First-principles data

Within SevenNet-0 (machine-learned potential), Nb4ZnSiC2 (space group P-6m2) is found to have an energy of formation of -0.5 eV/atom.
Ti2Ru2C3N (space group Cmmm, No. 65) was studied in DFT-PBEsol, where its energy of formation equals -0.2 eV/atom.
Within DFT (r2SCAN), CaGa2As2O7 (space group R32, No. 155) is found to have a lowest optical phonon at the zone centre (negative if imaginary) of 46.73 cm⁻¹.
Within hybrid DFT (HSE06), ZrNbAs2 (space group P6_3mc, No. 186) is found to have a calculated band gap of 0.0 eV.
Within DFT (r2SCAN), AgAsO3 (space group C2/m, No. 12) is found to have a calculated band gap of 0.9 eV.
Within MACE-MPA-0 (machine-learned potential), CsCoS2 (space group Immm, No. 71) (uniaxial [001] strain of -2.4%) (remark: doubtful: it relaxed to a cell whose proportions differ from the given one's by over 8%; without LO-TO splitting) is found to have a top optical phonon of 313 cm-1.
YPt3P (space group P4mm) (-3% biaxial strain in the (001) plane, other dimensions held) was studied in DFT (r2SCAN), where its density of states within about 0.2 eV of the Fermi level equals 0.368 states/eV per atom, its energy relative to the unstrained cell equals 43.09 meV/atom and its mean in-plane stress, positive in tension equals -14.38 GPa.
Within DFT-PBEsol, SrMnRuAs2 (space group F222, No. 22) (remark: not the ground state) is found to have a bulk modulus of 83 GPa.
Within hybrid DFT (HSE06), V2CSn (space group R-3m, No. 166) (remark: without LO-TO splitting) is found to have a top optical phonon of 721 cm-1.
Within rSCAN, orthorhombic tungsten phosphide (remark: doubtful: it includes the strain energy of another functional's geometry) is found to have an energy of formation of -0.4 eV/atom.
Within DFT-PBEsol, In5SnSb3Te (space group P1, No. 1) is found to have a calculated band gap of 0.0 eV.
Within hybrid DFT (HSE06), L12 NbRu3 (-1.6% biaxial strain parallel to (111)) (remark: without LO-TO splitting) is found to have a top optical phonon of 226 cm-1.
Mg3Cu2In (space group P4/mmm) was studied in DFT-PBEsol, where its density of states within about 0.2 eV of the Fermi level equals 0.307 states/eV per atom, its Drude plasma energy (mean over directions) equals 7.944 eV, its Drude plasma energy (in the basal plane) equals 8.193 eV, its Drude plasma energy (along c) equals 7.422 eV, its resistivity times mean free path, ρλ (mean over directions) equals 9.309 10⁻¹⁶ Ω m² and its resistivity times mean free path, ρλ (in the basal plane) equals 8.899 10⁻¹⁶ Ω m².
Within TM, Zr4NiPd (space group P4/mmm, No. 123) is found to have a density of states within about 0.2 eV of the Fermi level of 0.827 states/eV per atom.
Within MACE-MPA-0 (machine-learned potential), BaPtBiO6 (space group P312, No. 149) is found to have a lowest optical phonon at the zone centre (negative if imaginary) of 74.89 cm⁻¹.
beta-copper(I) tetraiodomercurate(II) (uniaxial [001] strain of -3%) was studied in TM, where its volume equals 31 Å³/atom. As measured, unstrained Cu2HgI4 (I-42m) has a volume of 32.45 Å³/atom (diffraction).
Within hybrid DFT (HSE06), KMgSb (space group P6_3/mmc, No. 194) is found to have an energy of formation of -0.6 eV/atom.
sodium tantalate (space group R-3, No. 148) was studied in DFT-PBEsol, where its energy of formation equals -2.7 eV/atom. As measured, NaTaO3 (orthorhombic perovskite, Pnma) has a formation enthalpy of -1378 kJ/mol (powder, 298 K, oxide melt solution calorimetry with thermochemical cycle).
Within AM05, MgZn4SeTe4 (space group R3m, No. 160) is found to have a calculated band gap of 0.8 eV.
Within DFT-PBEsol, NbSi (space group Cmcm, No. 63) is found to have a density of states within about 0.2 eV of the Fermi level of 0.556 states/eV per atom, a mean Fermi velocity of 5.058 10⁵ m/s, a Drude plasma energy (mean over directions) of 5.418 eV and a resistivity times mean free path, ρλ (mean over directions) of 9.760 10⁻¹⁶ Ω m².
CdZn3Se3Te (space group Cm, No. 8) was studied in DFT (r2SCAN), where its lowest optical phonon at the zone centre (negative if imaginary) equals 32.18 cm⁻¹.
WC-type molybdenum mononitride (space group P-6m2, No. 187) (+1.5% shear, axes [1-100] and [11-20]) was studied in PET-MAD-S 1.6 (machine-learned potential), where its energy relative to the unstrained cell equals 0.839 meV/atom and its shear stress equals 1.808 GPa.
Within LAK, Mg6AlIn (space group P4/mmm, No. 123) is found to have an energy of formation of 0.0 eV/atom.
TbRu2B2 (space group I4/mmm, No. 139) (uniaxial [110] strain of -1%) was studied in PET-OMat-S (machine-learned potential), where its volume equals 15 Å³/atom.
Hf2S3Te (space group P3m1, No. 156) was studied in rVV10, where its lowest optical phonon at the zone centre (negative if imaginary) equals 17.27 cm⁻¹.
Within SevenNet-l3i5 (machine-learned potential), Zr2SiGeO8 (space group I-4m2) (+2% biaxial strain in the (110) plane, other dimensions held) is found to have an energy relative to the unstrained cell of 13.34 meV/atom and a mean in-plane stress, positive in tension of 8.724 GPa.
Within MACE-MPA-0 (machine-learned potential), Ti4GaSi (space group I422, No. 97) is found to have an energy of formation of -0.5 eV/atom.
Within hybrid DFT (HSE06), TiFeNiAl (space group F-43m, No. 216) (+4.5% biaxial strain parallel to (001)) (remark: doubtful) is found to have a net moment of 0.2 μB/atom.
Hf2TaNi (space group P4/mmm, No. 123) was studied in hybrid DFT (HSE06), where its volume equals 18 Å³/atom.
Zr2PdN (space group R-3m, No. 166) (same cell size and shape as Ti2PdN) was studied in DFT-PBEsol, where its resistivity from phonons at 300 K (in the basal plane) equals 17.01 μΩ cm, its resistivity from phonons at 300 K (along c) equals 49.46 μΩ cm, its electron-phonon coupling constant λ equals 0.525 and its electrons' mean free path at 300 K equals 5.060 nm.
Within hybrid DFT (HSE06), Rb2Pt3Se4 (space group Fmmm) is found to have a mean electron mass of 0.64 m_e.
Ca2CdO3 (space group Immm, No. 71) was studied in AM05 (remark: doubtful: it includes the strain energy of another functional's geometry), where its energy of formation equals -2.3 eV/atom.